Calculated properties

Task: estimate the GW (G0W0 from r2SCAN) result for tellurium(IV) oxide (TeO<sub>2</sub>) (space group C2).
Answer: calculated minimum direct band gap 4.80 eV, QP renormalization factor Z<sub>VBM</sub> 0.76, spectral weight of the quasiparticle peak at the CBM 0.81, calculated SOC-corrected band gap 4.68 eV and calculated direct gap E<sub>g</sub>,dir with spin-orbit coupling included 4.76 eV
When TeO2 (alpha-TeO2 (paratellurite), P41212) is measured, the smallest direct gap is 3.79 eV (powder, diffuse reflectance spectroscopy). When TeO2 (amorphous) is measured, the optical gap is 3.37 eV.

Task: estimate the HSE06 result for MoV<sub>3</sub>K<sub>2</sub>F<sub>12</sub> (space group R-3m).
Answer: calculated electronic band gap 0.00 eV

Q: What does r2SCAN+rVV10 give for RhCs<sub>3</sub>Cl<sub>6</sub> (space group C2/m)?
A: The volume is 32.8 A^3/atom.

Q: What does r²SCAN give for Hf<sub>4</sub>MgN<sub>5</sub> (space group I4/m)?
A: The Bader partial charge averaged over Mg sites is 1.72 e, the Bader partial charge averaged over Hf sites is 2.11 e and the Bader partial charge averaged over N sites is -2.03 e.

Task: estimate the r2SCAN+rVV10 result for KIBr<sub>4</sub> (space group I4/mcm).
Answer: absolute value of the nuclear quadrupole coupling constant of iodine 2706 MHz, highest I NQR frequency 812 MHz, bromine electric field gradient (V<sub>zz</sub>) 52.2 ×10²¹ V/m², Br quadrupolar asymmetry parameter η<sub>Q</sub> 0.05, absolute value of the nuclear quadrupole coupling constant of bromine 390 MHz and highest Br NQR frequency 195 MHz

Q: What does r²SCAN give for Fe<sub>5</sub>As (space group Cmmm)?
A: The nearest-neighbour spacing d(Fe–Fe) is 2.49 angstrom and the d<sub>NN</sub>(Fe–As) is 2.54 angstrom.

Q: What does r²SCAN give for GaIn<sub>6</sub>Mg<sub>2</sub> (space group C2/m)?
A: The Bader volume averaged over Mg sites is 8.7 Å³, the Bader volume averaged over In sites is 28.9 Å³ and the Bader volume averaged over Ga sites is 28.3 Å³.

Task: estimate the r²SCAN result for rubidium metatitanate (Rb<sub>2</sub>TiO<sub>3</sub>) (space group Cmce).
Answer: Bader volume averaged over Rb sites 26.7 Å³, Bader volume averaged over Ti sites 8.5 Å³ and Bader volume averaged over O sites 19.2 Å³

Task: estimate the r2SCAN+U result for MoFr<sub>2</sub>F<sub>5</sub> (space group P4/mmm).
Answer: formation energy -2.93 eV atom⁻¹

Task: estimate the r²SCAN result for ThCr2Si2-type Rh<sub>2</sub>BaAs<sub>2</sub>.
Answer: ρλ figure of merit along the worst transport axis 17.2 ×10⁻¹⁶ Ω m²

Q: What does r2SCAN+rVV10 give for La<sub>2</sub>SbO (space group P4/nmm)?
A: The λ at the reflectance dip is 720 nm and the R at the reflectance dip is 21 %.

Task: estimate the r2SCAN+rVV10 result for C<sub>14</sub>H<sub>16</sub>CdCl<sub>4</sub>N<sub>2</sub> (space group P2<sub>1</sub>/c).
Answer: energy separation between the two highest valence bands 0.00 eV

Task: estimate the r²SCAN result for FeY<sub>6</sub>Ge<sub>2</sub> (space group P-62m).
Answer: d<sub>NN</sub>(Y–Fe) 2.91 angstrom and d<sub>NN</sub>(Y–Ge) 3.01 angstrom

Q: What does r²SCAN give for Al<sub>7</sub>Mg<sub>2</sub>Ca<sub>3</sub> (space group R-3m)?
A: The lightness (L*) is 84, the CIE a* is -1, the b* is 0.00 and the CIELAB chroma C* is 2.

Q: What does r2SCAN+rVV10 give for MgRb<sub>4</sub>Cl<sub>6</sub> (space group R-3c)?
A: The Bader volume averaged over Rb sites is 27.5 Å³, the Bader volume averaged over Mg sites is 5.7 Å³ and the Bader volume averaged over Cl sites is 34.1 Å³.

Task: estimate the r2SCAN+U result for VSb<sub>3</sub>P<sub>6</sub>O<sub>24</sub> (space group P1).
Answer: Bader partial charge averaged over V sites 2.12 e, Bader partial charge averaged over Sb sites 3.29 e, Bader partial charge averaged over P sites 3.91 e and Bader partial charge averaged over O sites -1.48 e